Calculated properties

| crystal | space group | system | method | remark | maximum zone-center phonon frequency (no LO-TO splitting) [cm-1] | experiment |
|---|---|---|---|---|---|---|
| ordered Hf0.5Ti0.5C | Pmmn | - | PBEsol | without LO-TO splitting | 682 | - |
| GaIn2TeSe2 | P3m1 | +1.6% uniaxial strain along [11-20], other dimensions held | rVV10 | without LO-TO splitting | 235 | - |
| Ta2VCo2Ni | C2/m | - | PET-OMat-S (machine-learned potential) | without LO-TO splitting | 354 | - |
| CuNi4Y | F-43m | - | HISS | without LO-TO splitting | 344 | - |
| V2Ru3 | I4/mmm | - | PBEsol | without LO-TO splitting | 304 | - |
| K2Na2OSe | P4mm | +1.6% biaxial strain in the (100) plane, other dimensions held | r²SCAN | without LO-TO splitting | 254 | - |
| IrCrTa2 | P4/mmm | at 16 GPa | HSEsol | without LO-TO splitting | 322 | - |
| V2CSn MAX phase | P6_3/mmc | - | PBEsol | without LO-TO splitting | 692 | - |
| zinc-blende GaAs | F-43m | - | Tersoff (force field) | without LO-TO splitting | 349 | highest zone-centre phonon 269.1 cm⁻¹ (polycrystal, 295 K, micro-Raman) |
| NbHf2Sb | P4/mmm | - | r²SCAN | without LO-TO splitting | 205 | - |
| Al3CuNiIr | P4mm | - | PET-OMat-S (machine-learned potential) | without LO-TO splitting | 376 | - |
| PtRu3 | Pm-3m | on the lattice of Fe3Pt | PBEsol | without LO-TO splitting | 262 | - |